Simulation summary

Task: estimate the PBE+SOC result for rock-salt niobium carbide ((001) biaxial strain, ε = +1.6%).
Answer: density of states within about 0.2 eV of the Fermi level 0.382 states/eV per atom and mean Fermi velocity 7.770 10⁵ m/s

Task: estimate the GGA-PBEsol result for Al5 Co2 Mn1 Ni1 Pt1 in Pm.
Answer: lattice constant a 6.441 Å, lattice constant b 2.862 Å, lattice constant c 6.573 Å, density 7.698 g/cm³, mean distance to the nearest neighbour 2.473 Å and β of the conventional cell 91.41 °

Q: What does rev-vdW-DF2 give for BiFeO3 in P4mm?
A: The computed band gap is 0.43 eV.

Task: estimate the HSE06@PBE result for 6H-silicon carbide in P63mc ((0001) biaxial strain, ε = -1%).
Answer: computed smallest direct gap 4.176 eV
Experiment gives unstrained SiC (cubic, F-43m) a smallest direct gap of 6.0 eV (300 K).

Task: estimate the GGA-PBEsol result for wurtzite SiGe in P63mc.
Answer: transverse speed of sound in a polycrystal 3.811 km/s and elastic Debye temperature 453.2 K

Task: estimate the r2SCAN meta-GGA result for AlIn2GaAs2Bi2 in Pmm2.
Answer: computed band gap 0.00 eV

Task: estimate the B3LYP result for Ge1 O4 Ti1 in F-43m (under biaxial strain of -4.5% in the (001) plane, other dimensions fixed).
Answer: computed smallest direct gap 7.004 eV

Q: What does GGA-PBE give for GeO2 in I41/amd?
A: The volume is 11.1 Å³ per atom.
Experimentally, GeO2 (P42/mnm) has a volume of 9.20 Å³/atom (diffraction).

Task: estimate the GGA-PBEsol result for Fe1 Ni1 Ru2 in C2/m.
Answer: formation energy 0.15 eV per atom

Task: estimate the GGA-PBEsol result for Au2 La1 Mn1 in P4/mmm.
Answer: volume 20.1 Å³ per atom

Q: What does GLLB-SC give for Cu2 Nb1 O6 Ta1 in R3 (at a pressure of 6 GPa) (remark: doubtful)?
A: The hole mass (harmonic mean over directions) is 2.733 m_e.

Task: estimate the GGA-PBEsol result for MnNiSe2 in P-3m1 (at 2.5 GPa).
Answer: net magnetic moment 0.77 μB per atom

Q: What does GLLB-SC give for Ag1 Ga1 S1 Se1 in I212121 (under biaxial strain of -3% in the (001) plane, other dimensions fixed)?
A: The hole mass (harmonic mean over directions) is 0.463 m_e.

Q: What does PET-OMAD-S (machine-learned potential) give for Li1 Pd7 in Fm-3m?
A: The longitudinal speed of sound in a polycrystal is 4.673 km/s, the transverse speed of sound in a polycrystal is 2.159 km/s and the elastic Debye temperature is 298.8 K.

Q: What does PBE+U give for Ca1 F8 Mn2 in I422?
A: The volume is 14.3 Å³ per atom.

Q: What does GGA-PBE give for BiNb2PS4 in P-3m1?
A: The volume is 20.4 Å³ per atom.

Task: estimate the rev-vdW-DF2 result for TiReS4 in P-6m2 (on the lattice of TiReSe4).
Answer: mean distance to the nearest neighbour 2.458 Å and mean distance from the S site to its 3 nearest neighbours 2.458 Å

Task: estimate the GGA-PBE result for CsBiF6 in R-3 (+0.5% biaxial strain in the (0001) plane).
Answer: static dielectric constant 6.0

Task: estimate the B3LYP result for hafnium oxide (HfO2) in P42/nmc.
Answer: computed band gap 6.67 eV
In experiments on HfO2 (monoclinic, P21/c), the band gap is 5.8 eV.

Q: What does PET-OMat-S (machine-learned potential) give for chalcopyrite silver aluminum telluride?
A: The volume is 31.5 Å³ per atom.
Experimentally, it has a volume of 29.31 Å³/atom (diffraction).

Task: estimate the GGA-PBE result for Ge1 Si6 Sn1 in P-42m.
Answer: lowest optical phonon at the zone centre (negative if imaginary) 80.44 cm⁻¹

Task: estimate the MACE-MPA-0 (machine-learned potential) result for CoNi3Sn4 in P2/m.
Answer: bulk modulus 109 GPa

Q: What does PBE+D3(BJ) give for Au1 I4 Sc1 in C2/m?
A: The computed smallest direct gap is 0.368 eV.

Q: What does PW91 give for K1 O8 Ta3 in Pmmn (remark: doubtful: it includes the strain energy of another functional's geometry)?
A: The formation energy is -2.81 eV per atom.

Task: estimate the GGA-PBEsol result for C1 Mo1 N2 Ta2 in P-6m2 (remark: doubtful).
Answer: Drude plasma energy (along c) 0.943 eV and resistivity times mean free path, ρλ (along c) 159.7 10⁻¹⁶ Ω m²

Task: estimate the GGA-PBE result for Ga3 N4 Y1 in Pm (remark: without LO-TO splitting).
Answer: highest zone-center phonon frequency 684 cm⁻¹

Q: What does GGA-PBEsol give for Au1 Bi1 S2 in P3m1?
A: The volume is 26.0 Å³ per atom.

Task: estimate the PET-OMat-S (machine-learned potential) result for AgCuIn2Se4 in Ama2.
Answer: bulk modulus 47 GPa

Q: What does r2SCAN meta-GGA give for W2GeSi3 in Amm2 (+1.6% biaxial strain in the (001) plane) (remark: doubtful)?
A: The density of states within about 0.2 eV of the Fermi level is 0.080 states/eV per atom.

Q: What does r2SCAN meta-GGA give for Na2CO3 in P63/mmc (+3% biaxial strain in the (0001) plane) (remark: doubtful)?
A: The hole mass (harmonic mean over directions) is 2.296 m_e.

Q: What does PET-MAD-S 1.6 (machine-learned potential) give for MgCu2PbTe4 in I-4?
A: The lowest optical phonon at the zone centre (negative if imaginary) is 47.79 cm⁻¹.

Task: estimate the rigid-ion Morse (force field) result for Mg2ZnO3 in C2/m (-3% biaxial strain in the (010) plane, other dimensions held).
Answer: energy relative to the unstrained cell 24.40 meV/atom and mean in-plane stress, positive in tension -15.04 GPa